DFT results

formula & space group & case & functional & result & lab value \\
\hline
Nb3NiB3 & Cmcm & - & PBE & total magnetic moment per atom 0.0 Bohr magnetons per atom & - \\
monoclinic InPt2Eu2 & #15 & - & r2SCAN & maximum magnetic moment on an individual atom 6.78 μ_B; net magnetization 1.37 T; spin polarization ratio at the Fermi energy (absolute value) 53 %; ferromagnetic stabilization energy relative to the lowest competing magnetic order 12 meV per magnetic atom & - \\
Gd4Pt2Au7Ga7 & P-4m2 & - & r2SCAN & V/N 20 A^3/atom & - \\
CuIn3Sb2Se2 & P-4m2 & - & r²SCAN+rVV10 & total magnetic moment per atom 0.0 Bohr magnetons per atom & - \\
Nb2O5 & C2/m & - & r²SCAN+rVV10 & elastic shear modulus 49 GPa & Nb2O5 (P2/m): shear modulus = 58.5 GPa (polycrystal, 295 K, sonic resonance) \\
orthorhombic ZrCl2 & #59 & - & a learned potential, which relaxed it where DFT didn't & MLIP equilibrium volume V0 22.24 A^3/atom; formation energy ΔEf predicted by a machine-learned interatomic potential (MLIP) for its own relaxed structure -1.821 eV per atom; ML-predicted energy above hull at the ML-relaxed geometry 107 meV per atom & - \\
monoclinic MnCl2·2H2O & #12 & - & r²SCAN+rVV10 & formation enthalpy -1.3 eV per atom & formation enthalpy = -261 kcal/mol for MnCl2(H2O)2 (298 K) \\
monoclinic TeI2 & #12 & - & r²SCAN+rVV10 & D_calc 5.32 g cm⁻³; energy of cohesion 1.84 eV per atom & - \\
hexagonal In2EuAs2 & #194 & - & r²SCAN+U, with Eu²⁺ and U = 5 eV & lowest empty 4f level in r2SCAN+U 8.4 eV; top of the occupied 4f states (r2SCAN+U) -1.9 eV & - \\
La2MnGaO6 & C2/m & double counting: following, kelvin: 600 & PBEsol+DMFT at 600 K, paramagnetic & Eg (DMFT, paramagnetic) 1.7 eV; largest PM-state long-lived site magnetic moment along one axis calculated with DMFT 3.9 μ_B; largest instantaneous local magnetic moment along one axis from DMFT 3.95 μ_B & - \\
hexagonal NbBaS3 & #194 & - & r²SCAN+rVV10 & D_calc 4.66 g cm⁻³; energy relative to competing phases 4 meV per atom; energy of cohesion 5.41 eV per atom; electronic density of states at the Fermi level N(EF) 0.26 per eV per atom & - \\
trigonal GaLiP2S6 & #149 & - & r²SCAN+rVV10 & total magnetic moment per atom 0.0 Bohr magnetons per atom & - \\
orthorhombic TaCsSe3 & #36 & - & r²SCAN+rVV10 & elastic shear modulus 13 GPa; Young's modulus E 32 GPa & - \\
orthorhombic CrCoO4 & #63 & - & r²SCAN+U & theoretical band gap after filling with lithium 0.34 eV & - \\
orthorhombic WVCN & #25 & - & r2SCAN & formation enthalpy -0.7 eV per atom & - \\
monoclinic SnAu5K4 & #12 & - & r2SCAN & formation enthalpy -0.3 eV per atom & - \\
tetragonal BeCO3 & #136 & - & r2SCAN & theoretical band-gap energy 6.3 eV & - \\
orthorhombic PdLi6Br8 & #71 & - & r2SCAN & formation enthalpy -1.4 eV per atom & - \\
WOsSi & F-43m & - & r²SCAN+rVV10 & D_calc 13.50 g cm⁻³; energy of cohesion 7.42 eV per atom; electronic density of states at the Fermi level N(EF) 0.071 per eV per atom & - \\
monoclinic Cs3Sb7 & #11 & - & r2SCAN & D_calc 4.12 g cm⁻³; energy relative to competing phases 28 meV per atom; energy of cohesion 2.37 eV per atom & - \\
monoclinic CuPO4 & #15 & - & r2SCAN & V/N 12 A^3/atom & - \\
tetragonal FeCu2AgBa4O8 & #131 & - & r²SCAN+U & V/N 16 A^3/atom & - \\
Cs4Pb2Sn3 & P21 & - & r2SCAN & V/N 49 A^3/atom & - \\
tetragonal CrLiK2F6 & #123 & - & HSE06 & total magnetic moment per atom 0.0 Bohr magnetons per atom & - \\